Computed values

| crystal | space group | system | method | volume [Å³ per atom] | observed |
|---|---|---|---|---|---|
| AgCuSe4Y2 | C2/m | C2/m ordered phase, 100% dissimilar pairs | MACE-MPA-0 (machine-learned potential) | 25.2 | - |
| Ag2LiPt9 | P-3m1 | biaxial ε_∥ = -1.6%, (0001) plane | GGA-PBEsol | 14.6 | - |
| In4SSe | Amm2 | - | GGA-PBEsol | 25.0 | - |
| Ti2NbMoS8 | Pmm2 | - | rev-vdW-DF2 | 18.7 | - |
| double perovskite AlNbO6Sr2 | - | biaxial ε_∥ = -1.5%, (001) plane | r²SCAN | 11.6 | - |
| GaIn6N7 | R3 | -2.4% axial strain in the [1-100] direction | r²SCAN | 14.8 | - |
| CCo3CuLu | P6/mmm | - | PET-OMat-S (machine-learned potential) | 11.9 | - |
| C4N5S3 | P-1 | at p = 1.5 GPa | r2SCAN+rVV10 | 12.5 | C4N5S3 (P-1) at ambient pressure: volume 14.26 Å³/atom (293 K, diffraction) |
| BiSbSiZn | I212121 | - | r2SCAN0 | 28.3 | - |
| FeRh4Si2 | R-3m | - | LDA | 13.2 | - |
| MnFe2Pt2Pd5 | P4/mmm | - | GGA-PBEsol | 14.0 | - |
| PtRu | Pmma | - | HSE06 | 14.2 | - |
| Mo3Ta3W2 | Imm2 | biaxial ε_∥ = +1%, (010) plane | GGA-PBEsol | 16.4 | - |
| MgPSbSn | I212121 | - | GGA-PBEsol | 29.1 | - |
| Ti4CrN5 | R-3m | - | BEEF-vdW | 9.5 | - |
| Mn2Rh3Sb | P-3m1 | - | r²SCAN | 15.0 | - |
| AuNi2Sn | P4/mmm | - | MACE-MPA-0 (machine-learned potential) | 14.8 | - |
| Cd6Hg2S7Se | P3m1 | biaxial ε_∥ = +2%, (11-20) plane | Stillinger-Weber (force field) | 25.9 | - |
| BaLaNiBiO6 | Cm | - | CHGNet 0.3.0 (machine-learned potential) | 14.5 | - |
| GaNb6Pd | Pm-3 | - | PET-OMat-S (machine-learned potential) | 17.6 | - |
| Ba2FeNbO6 | Fm-3m | - | MACE-MPA-0 (machine-learned potential) | 13.9 | - |
| As3In4N | Pmm2 | - | PET-OMAD-S (machine-learned potential) | 24.5 | - |
| Cu3Ni2Ru | Pm | biaxial ε_∥ = +1%, (010) plane | GGA-PBEsol | 11.5 | - |
| AlInBi4Se8 | P2/m | +1% uniaxial strain along [100] | r²SCAN | 27.6 | - |